First-principles data

r²SCAN gives Cs2Cm2O5 in Fmmm an average volume per atom of 24.4 Å^3/atom.
r²SCAN predicts that Ga2O in P-3m1 has an average volume per atom of 14.1 Å^3/atom.
r²SCAN gives Ge2Mg2O6 in C2 an average volume per atom of 13.1 Å^3/atom. Experiment gives Ge2Mg2O6 (C2/c) a volume of 10.88 Å³/atom (293 K, diffraction).
r²SCAN gives Pt3Sc2Ti in Immm an average volume per atom of 17.6 Å^3/atom.